Simulation summary

Within PBE+D3(BJ), ordered W<sub>0.75</sub>Mo<sub>0.25</sub>S<sub>2</sub> [Imm2] (-2% uniaxial strain along [100]) (remark: doubtful) is found to have a mean electron mass of 0.51 electron masses.
Within DFT-PBE, Zr<sub>2</sub>Al<sub>3</sub>C<sub>4</sub> [P6<sub>3</sub>/mmc] is found to have a volume of 12.1 Å³ per atom.
Ta3NbN4 [C2/c] was studied in DFT (LDA) (remark: doubtful: it includes the strain energy of another functional's geometry), where its energy relative to the Imm2 order equals -0.752 meV/atom.
ScMn2Sb2 [P-3m1] (-2.4% biaxial strain in the (0001) plane) was studied in DFT-PBEsol, where its net moment equals 0.00 μB per atom.
Pb<sub>3</sub>ZrTi<sub>2</sub>O<sub>9</sub> [Cmm2] (+1.2% uniaxial strain along [010]) was studied in MACE-MPA-0 (machine-learned potential), where its volume equals 14.7 Å³ per atom.
Within PBEsol0, cubic perovskite caesium cadmium fluoride [Pm3̄m, no. 221] is found to have a calculated smallest direct gap of 6.996 eV.
Within DFT-r2SCAN, Ba<sub>2</sub>YPaO<sub>6</sub> [Fm-3m] (at 2.5 GPa) is found to have a volume of 16.7 Å³ per atom.
Within DFT (LDA), PtCu<sub>2</sub>Al [R3m] is found to have a density of states within about 0.2 eV of the Fermi level of 0.244 states/eV per atom.
Sn5MgS6 [P4mm] was studied in DFT (LDA), where its energy of formation equals -0.48 eV per atom.
MgCdSSe [P3m1] (-0.8% biaxial strain in the (10-10) plane) was studied in AM05, where its volume equals 25.8 Å³ per atom.
RuCS [Pmn2<sub>1</sub>] (-3.6% biaxial strain in the (100) plane) was studied in PET-MAD-S 1.6 (machine-learned potential), where its volume equals 11.2 Å³ per atom.
B2 TiRu [Pm-3m] was studied in optB88-vdW, where its volume equals 14.6 Å³ per atom. In experiments on TiRu (Pm-3m), the volume is 14.47 Å³/atom (diffraction).
Pt<sub>3</sub>Zn<sub>3</sub>Sn<sub>2</sub> [R3m] was studied in PET-OMAD-S (machine-learned potential), where its elastic constant C11 equals 73.89 GPa, its elastic constant C12 equals 151.3 GPa, its elastic constant C13 equals 65.16 GPa, its elastic constant C33 equals 68.80 GPa and its elastic constant C44 equals -10.38 GPa.
Within DFT-PBE, CdCoO<sub>2</sub> [P4/mmm] (remark: not the ground state) is found to have a density of 7.093 g/cm³, a mean distance to the nearest neighbour of 2.253 Å, a lattice constant a of 3.187 Å, a lattice constant c of 4.688 Å and a mean distance from the Co site to its 6 nearest neighbours of 2.283 Å.
hexagonal Mg<sub>2</sub>Ni (-3% uniaxial strain along [0001]) was studied in DFT (LDA), where its volume equals 15.8 Å³ per atom. Measurements on unstrained Mg2Ni (P6222) find a volume of 17.17 Å³/atom (diffraction).
Within PET-OMat-S (machine-learned potential), V<sub>2</sub>Co<sub>3</sub>Cu<sub>3</sub> [C2/m] is found to have an energy of formation of 0.01 eV per atom.